MEAM (force field) gives the (11-20) Al₂Ni surface (space group P-3m1) (thickness t = 7.0 Å) an E_surf of 1.2 J m⁻².
PBE+D3 gives Ge substituting for In in InAlPAs (space group R3m) (1 in 7) (remark: doubtful: it includes the strain energy of another functional's geometry) a substitutional energy of 0.9 eV.
r2SCAN meta-GGA predicts that the (11-20) AgAsBa surface (space group P6₃/mmc) (thickness t = 6.8 Å) has an IP of 3.7 eV.
PBE+D3 predicts that a sheet of BrCl₅GeHg (remark: doubtful: it includes the strain energy of another functional's geometry) has a formation enthalpy of -0.7 eV per atom.
DFT (PBEsol) predicts that the (1 0 0) α-zirconium monosilicide surface (space group Pnma) (thickness t = 3.5 Å) (remark: doubtful: it includes the strain energy of another functional's geometry) has an E_surf of 2.6 J m⁻².
DFT (PBE) gives the (0 1 0) Cd₃S₅Zn₂ surface (space group Cm) (thickness t = 6.0 Å) an IP of 5.9 eV.
r2SCAN meta-GGA predicts that a Hg-for-Ga substitution (Hg_Ga) in Ga₂MoO₆ (space group P4₂/mnm) (on 1 of 8 sublattice sites) (remark: doubtful: it includes the strain energy of another functional's geometry) has a substitutional energy of 6.2 eV.
PET-MAD-S 1.6 (machine-learned potential) gives zinc-blende indium nitride a cell volume per atom of 16 A^3/atom. In experiments on InN (P63mc), the volume is 15.39 Å³/atom (diffraction).
DFT (PBE) gives Hf substituting for Zr in ZrS (space group Pmmn) (under +1% of biaxial strain in the (100) plane, 6.25% Hf) a lattice parameter along the a axis of 3.557 Å, a b-axis lattice constant of 3.643 Å, a unit cell dimension c of 5.591 Å, a doped-site bond distance d_avg, averaged over the 6 nearest neighbours of 2.662 Å and a ΔV_atom/V_atom of -0.313 %.
DFT (PBEsol) gives IrNi (space group P4/mmm) a c-axis resistivity–mean free path product of 5.274 10⁻¹⁶ Ω m².
r2SCAN meta-GGA gives Zn2InAl3O8 (space group Cm) (remark: doubtful) a direction-averaged hole mass mh (harmonic mean) of 2.027 m₀.
r2SCAN meta-GGA gives a (111) film of Ni₃Pt (~8 Å thick, outermost Pt replaced by Ge) (remark: doubtful) a workfunction of 5.1 eV.
DFT (PBE) predicts that the (1 1 0) Cl₆CsKSn surface (space group F-43m) (thickness t = 7.4 Å) has a calculated lowest direct bandgap of 2.795 eV.
DFT (PBEsol) predicts that the (100) surface of Ca2Au2Pb (space group P4/mbm) (7.9 Å film) has an E_surf of 0.9 J m⁻².
DFT (PBEsol) predicts that the (0 0 1) hafnium titanate surface (space group P2/c) (thickness t = 10.2 Å) (remark: doubtful: it includes the strain energy of another functional's geometry) has an E_surf of 1.3 J m⁻².
WC gives a Hf-for-Nb substitution (Hf_Nb) in NbP₂Ta (space group Imm2) (20% Hf-doped, -2% (001) epitaxial strain ({001} in tetragonal indexing)) a calculated E_gap (HOMO-LUMO) of 0.000 eV.
DFT (PBEsol) gives Ta8B3C (space group P422) a D(E) averaged from about 0.4 eV below to about 0.4 eV above EF of 0.449 states/eV per atom, a modulus of rigidity (Hill average) of 176.9 GPa, an E_Hill of 435.8 GPa, a maximum phonon frequency at Γ (simulation cell) of 579.0 cm^-1, a Hill-averaged Poisson ratio of 0.232 and an isotropic aggregate VP of 5.690 km s⁻¹.
HSE06 hybrid DFT predicts that a sheet of tetradymite-type Sb₂SeTe₂ (number of layers: 1) has a calculated band gap of 1.0 eV. Measurements on bulk Sb2SeTe2 (R-3m) find a band gap of 0.34 eV (296 K, optical transmission).
DFT-LDA gives a neutral Si vacancy (site 5 of 5) in SnGeSi14 (space group P-42m) (32-atom cell, from the pure elements) a ΔEf of 3.5 eV.
PET-OMAD-S (machine-learned potential) gives BiCuSeTe (space group Pmc2₁) a cell volume per atom of 27 A^3/atom.
optB86b-vdW gives a Br-for-Se substitution (Br_Se) (site 1 of 2) in Mg₂SSe (space group R3m) (on 1 of 8 sublattice sites) (remark: doubtful: it includes the strain energy of another functional's geometry) a substitutional energy of 1.5 eV.
DFT (PBEsol) gives the (0 1 0) AuLi₃S₂ surface (space group Ibam) (thickness t = 5.6 Å) an IP of 4.3 eV.
DFT (PBE) predicts that the (1 1 0) FeNi₂Zn surface (space group Pmmm) (thickness t = 6.1 Å) has a magnetic moment of 0.9 Bohr magnetons per atom.
DFT (PBE) predicts that the (11-20) surface of 2H-SiC (space group P63mc) (7.7 Å film, hydrogen-capped) has an IP of 5.2 eV.